ordered In0.4Al0.6N (R-3m) | AM05 | theoretical bandgap energy 1.76 eV
B1 KBr, external pressure of 3 GPa | B3LYP | theoretical bandgap energy 6.34 eV; vs experimental value: KBr (Fm-3m) at ambient pressure: band gap = 7.5 eV
AlGaBN3 (P3m1), external pressure of 4.5 GPa | GLLB-SC | theoretical bandgap energy 5.08 eV
Ni2Sc2N3Br3 (P-6m2) | PW91 | theoretical bandgap energy 0.00 eV
rutile (TiO2), +1% (001) biaxial strain | HSE06 hybrid DFT | theoretical bandgap energy 3.32 eV; vs experimental value: unstrained TiO2 (rutile, P42/mnm): band gap = 3.0 eV (direct)
HfZr3S8 (P-4m2), at 1.5 GPa | HSE06@PBE | theoretical bandgap energy 1.72 eV
ordered Mg0.5Cd0.5SnO3 (R3), external pressure of 8 GPa | HSEsol | theoretical bandgap energy 3.33 eV
SnGe6Si (R3m), +2% biaxial strain in the (11-20) plane, other dimensions held | r2SCAN meta-GGA | theoretical bandgap energy 0.00 eV
ordered In0.25Al0.75N (Cm) | B3LYP | theoretical bandgap energy 4.01 eV
Ti3Se4Te2, sheet | rev-vdW-DF2 | theoretical bandgap energy 0.00 eV
HgCsBr3 (Amm2), external pressure of 0.5 GPa | HSEsol | theoretical bandgap energy 0.00 eV; vs experimental value: HgCsBr3 (trigonal noncentrosymmetric, P32) at ambient pressure: band gap = 3.0 eV (powder, UV-vis diffuse reflectance)
CuZr (Cm), +1% biaxial strain in the (001) plane, other dimensions held | DFT (PBEsol) | theoretical bandgap energy 0.00 eV
ordered Sc0.5In0.5N (Pmn21), +2.4% [001] uniaxial strain, lateral dimensions fixed | r2SCAN+D3(BJ) | theoretical bandgap energy 1.77 eV
AsAlO3 (R3m), external pressure of 1.5 GPa | GW (G0W0 from PBE) | theoretical bandgap energy 5.46 eV
ZnMgSbI (P3m1) | r2SCANh | theoretical bandgap energy 0.56 eV
TiCdCu2Se4 (I-42m) | r2SCAN meta-GGA | theoretical bandgap energy 0.73 eV